Calculated properties

According to DFT-PBEsol, tetragonal Ta2NbC3 in I4/mmm has a bulk modulus B0 of 336 GPa.
According to PET-MAD-S 1.6 (machine-learned potential), tetragonal Cd2MgS3 in I-4m2 has an average volume per atom of 24.4 Å3/atom.
According to MACE-MPA-0 (machine-learned potential), antiperovskite La3AlN (constrained to the La3InN lattice) has a vL (polycrystal) of 4.173 km/s, a transverse wave speed cT in a polycrystalline solid of 2.387 km/s and a Debye temperature from elastic wave velocities of 263.9 K.
According to DFT-PBE, face-centered cubic iridium (at 7.5 GPa) has a calculated Eg of 0.00 eV. Measurements on Ir (fcc, Fm-3m) at ambient pressure find a band gap of 0 eV (a metal, no gap).
According to DFT-PBE, ZnTe in F-43m (-1% biaxial strain in the (110) plane) has a CBM effective mass of 0.09 m0. Experiment gives unstrained ZnTe (F-43m) an electron mass of 0.13 m_e.
At the DFT (LDA) level, Ta2ZrC3 in I4/mmm shows a formation energy per atom of -0.77 eV per atom.
According to DFT-PBEsol, trigonal Ti2CuAl in P3m1 has an average volume per atom of 15.1 Å3/atom.
According to DFT-PBE, PdIn in Pm-3m has a formation energy per atom of -0.49 eV per atom. As measured, it has a formation enthalpy of -122.8 kJ/mol (powder, 320 K, liquid-tin solution calorimetry).